First-principles data

Compound & Symmetry & Functional & Cell volume per atom [Å³/atom] & observed \\
\hline
Co2CrAl & Fm-3m & r2SCAN & 11.4 & - \\
rhombohedral Zr3Ag3S8 & No. 166 & r2SCAN & 22.3 & - \\
tetragonal GaIr4Zr2Si3 & No. 115 & r2SCAN & 16.0 & - \\
tetragonal CsSb4F13 & No. 82 & r2SCAN & 17.4 & CsSb4F13 (I4/m): volume = 17.51 Å³/atom (diffraction) \\
tetragonal Pt2RhMg2Sc5 & No. 127 & r2SCAN & 20.7 & - \\
monoclinic SnPu2KCl8 & No. 10 & r2SCAN+U & 32.2 & - \\
hexagonal Ga3CuLa3Ge2 & No. 189 & r2SCAN & 22.6 & - \\
normal spinel SnMg2O4 & - & r2SCAN & 11.2 & - \\
Y5Ga2Sb & I4/mcm & r2SCAN & 26.5 & - \\
monoclinic Ag2IrSc8 & No. 12 & r2SCAN & 21.5 & - \\
rhombohedral Sc3O & No. 167 & r2SCAN & 17.7 & - \\
rhombohedral Al3MoZr2 & No. 166 & r2SCAN & 17.9 & - \\
monoclinic Hg3Tl2S4 & No. 15 & r2SCAN+rVV10 & 25.4 & volume = 25.07 Å³/atom (293 K, diffraction) \\
Y2SnTe4 & C2/m & r2SCAN+rVV10 & 35.1 & - \\
monoclinic Sn2Ni2Ba & No. 12 & r2SCAN & 23.4 & - \\
monoclinic MgSnAs2O8 & No. 12 & r2SCAN & 12.3 & - \\
tetragonal Sn3CuPd4La2 & No. 115 & r2SCAN & 21.8 & - \\
monoclinic ZnBa2B2S6 & No. 12 & r2SCAN & 22.6 & - \\
hexagonal Al2Ni3Ca & No. 191 & r2SCAN & 14.9 & - \\
monoclinic CrCuP2S6 & No. 14 & r2SCAN+rVV10 & 19.7 & CrCuP2S6 (Pc): volume = 19.53 Å³/atom (diffraction) \\
orthorhombic Co2La5Te2 & No. 63 & r2SCAN+rVV10 & 28.9 & - \\
triclinic Ag3CsBr6 & No. 1 & r2SCAN+rVV10 & 29.5 & - \\
V2Rh9Ir & P4/mmm & r2SCAN & 13.6 & - \\
monoclinic Sn3GaPt2Sr2 & No. 8 & r2SCAN & 24.3 & - \\